{"compound": "W3TeO12", "space_group": "P1", "method": "DFT (r2SCAN)", "shear elastic modulus [GPa]": 77, "E [GPa]": 165}
{"compound": "Cs3Ta(O2)4", "space_group": "I-42m", "method": "DFT (r2SCAN)", "incompressibility [GPa]": 31}
{"compound": "cadmium diphosphide (1 0 0) surface", "space_group": "Pna2_1", "method": "r²SCAN+rVV10", "surface formation energy [J/m^2]": 0.62}
{"compound": "Ga2Te2Se", "space_group": "Cc", "expt.": "Ga2Te2Se (defect zincblende, vacancies without long-range order, F-43m): band gap 1.27 eV (optical transmission and reflectance)", "method": "hybrid DFT (HSE06)", "calculated E_g [eV]": 2.05}
{"compound": "chalcopyrite lithium gallium telluride", "method": "derived from AMSET without the carriers' screening of phonons (r²SCAN's bands fitted to HSE06's, with spin-orbit coupling), and from the phonons' Boltzmann equation (r²SCAN)", "dimensionless figure of merit at 600 K, optimized over hole concentration, with the phonon thermal conductivity scaled from 300 K": 0.187}
{"compound": "BaSrHfZrO6", "space_group": "F-43m", "method": "G0W0@r²SCAN", "n-type Fermi surface complexity factor N_v*K* from G0W0": 2, "minimum eigenvalue of the G0W0 electron effective mass tensor [m_0]": 0.54, "G₀W₀ conduction-band effective mass in the heavy-mass direction [m_0]": 0.54, "assured G₀W₀ conduction-band complexity factor": 2, "assured DOS mass m_d* for electrons from G₀W₀ [m_0]": 0.88}
{"compound": "YCuTe2", "space_group": "P2/m", "method": "Boltzmann equation in r²SCAN+rVV10", "proportion of κ_L due to wave-like phonon tunnelling at room temperature (Boltzmann equation, r2SCAN) [%]": 7.00, "max-to-min anisotropy ratio of the phonon thermal conductivity at room temperature from r²SCAN BTE calculations": 1.98, "smallest principal value of the lattice thermal conductivity tensor at room temperature from the Boltzmann transport equation with r²SCAN [W/(m·K)]": 1.52, "average frequency-normalised phonon linewidth at room temperature (Boltzmann transport, r2SCAN) [%]": 3.10, "average lattice thermal conductivity at room temperature from the Boltzmann transport equation with r2SCAN [W/(m·K)]": 2.22}
{"compound": "MgZnTeSe (11-20) surface", "space_group": "R3m", "method": "r²SCAN+rVV10", "surface formation energy [J/m^2]": 0.53}